{"formula": "hexagonal LiO", "sg": "P63/mmc", "case": "biaxially strained by -0.75% in the (0001) plane", "xc": "r2SCAN", "remark": "doubtful", "harmonic mean of the directional hole effective masses [m_e]": 3.139}
{"formula": "Cs2Au2Br5Cl", "sg": "Fmm2", "case": "+3% biaxial strain in the (001) plane", "xc": "PET-OMat-S (machine-learned potential)", "E(ε) − E(0) [meV/atom]": 4.169, "avg. in-plane stress (+ = tension) [GPa]": 0.540}
{"formula": "potassium cadmium chloride (KCdCl3)", "sg": "Pm-3m", "xc": "revPBE+D3(BJ)", "remark": "doubtful: it includes the strain energy of another functional's geometry", "formation enthalpy [eV atom⁻¹]": -1.57, "observed": "KCdCl3 (Pnma): formation enthalpy = -844.7 kJ/mol (298 K, quoted from Glushko's handbook)"}
{"formula": "WC-type NbN", "sg": "P-6m2", "case": "+2.25% biaxial strain in the (0001) plane", "xc": "SevenNet-0 (machine-learned potential)", "lowest q = 0 optical phonon frequency ν_opt (minus sign if imaginary) [cm⁻¹]": 474.8}
{"formula": "Mg3Cd3SeTe5", "sg": "P3m1", "case": "biaxially strained by +3.6% in the (10-10) plane", "xc": "GLLB-SC", "me* [m_e]": 0.16}
{"formula": "ordered Ta0.5Nb0.5VO5", "sg": "P4", "case": "+0.8% [001] uniaxial strain", "xc": "PBEsol", "atomic volume [A^3/atom]": 13.3}
{"formula": "ruthenium cobalt silicide (RuCo2Si6)", "sg": "P-3m1", "xc": "r2SCAN", "atomic volume [A^3/atom]": 13.3}
{"formula": "manganese carbide (Mn5C2)", "sg": "C2/c", "case": "+3% (001) biaxial strain, out-of-plane dimension fixed", "xc": "MACE-MPA-0 (machine-learned potential)", "E(ε) − E(0) [meV/atom]": 21.90, "avg. in-plane stress (+ = tension) [GPa]": 11.71}
{"formula": "C15 ZrW2", "case": "uniaxial ε_[111] = +2.4%, ε⊥ = 0", "xc": "PET-MAD-S 1.6 (machine-learned potential)", "E(ε) − E(0) [meV/atom]": 10.61, "stress along the uniaxial loading direction (positive for tension) [GPa]": 7.556}
{"formula": "hafnium tin oxide (HfSn3O8)", "sg": "Pmmm", "case": "biaxially strained by +4.5% in the (010) plane", "xc": "PET-OMat-S (machine-learned potential)", "E(ε) − E(0) [meV/atom]": 66.54, "avg. in-plane stress (+ = tension) [GPa]": 16.96}
{"formula": "ordered Cd0.25Zn0.75O", "sg": "I-42m", "xc": "PBEsol", "second-order elastic constant C33 [GPa]": 149.3, "second-order elastic constant C44 [GPa]": 50.99, "ν_VRH": 0.390, "polycrystalline longitudinal elastic wave velocity vl [km/s]": 5.402, "polycrystalline transverse sound velocity [km/s]": 2.295, "elastic Debye temperature θD [K]": 330.0}
{"formula": "GeSi3O8", "sg": "P-4", "xc": "r2SCAN", "atomic volume [A^3/atom]": 15.1}